Computed values

We ran PBEsol on ordered SnS₀.₅Te₀.₅ in Cm (-3% strain along [100], no Poisson relaxation) and found that its elastic strain energy is 7.656 meV per atom and its uniaxial stress (+ tensile, − compressive) is -3.085 GPa. When strontium zirconate in Amm2 (at a pressure of 1.5 GPa) is calculated with PBE, the average volume per atom is 14.5 Å³ per atom. When SrZrO3 (Pnma) at ambient pressure is measured, the volume is 13.79 Å³/atom (diffraction). We ran PBE on CrPb in P6₃/mmc (remark: not the ground state) and found that its ρ_calc is 9.148 g/cm3, its mean distance to the closest neighbouring atom is 2.890 Å, its length of lattice vector a is 4.332 Å, its c-axis lattice parameter is 5.790 Å and its average distance from the Pb site to its 6 nearest neighbors is 2.890 Å. When rock-salt scandium nitride in Fm3̄m is calculated with PBEsol (remark: without LO-TO splitting), the maximum zone-center phonon frequency (no LO-TO splitting) is 304 cm-1. Measurements on ScN (Fm-3m) find a highest zone-centre phonon of 340.7 cm⁻¹ (film, spectroscopic ellipsometry). When TiMo₃ in Pm3̄n is calculated with EAM (force field), the average volume per atom is 16.4 Å³ per atom. We ran MACE-MPA-0 (machine-learned potential) on ordered GeS₀.₅Te₀.₅ in Cm (ε_biax = -1.5% in the (100) plane) and found that its elastic strain energy is 2.335 meV per atom and its average in-plane stress (σxx + σyy)/2 (tensile > 0) is -0.987 GPa. We ran LDA on Cs2MgAsI in Ima2 and found that its average volume per atom is 39.8 Å³ per atom. We ran PET-OMat-S (machine-learned potential) on scandium niobate in Cmmm (shear strain of +1.2% between the [100] and [001] directions) and found that its elastic strain energy is 0.661 meV per atom and its stress in shear is 1.422 GPa. When niobium phosphide in P6̄m2 is calculated with PBE, the average volume per atom is 16.0 Å³ per atom. We ran PBE0 on niobium oxytrichloride in P4₂/mnm and found that its calculated minimum direct band gap is 4.492 eV. When TiSiTe₂ in Pmm2 (at a pressure of 3 GPa) is calculated with rev-vdW-DF2, the longest center-to-vertex distance in the Te coordination polyhedron is 3.026 Å and the relative change in volume ΔV/V0 is -6.710 %. When Al₃AsSb₂ in P3m1 is calculated with PBE, the electron effective mass m* is 0.08 m_0.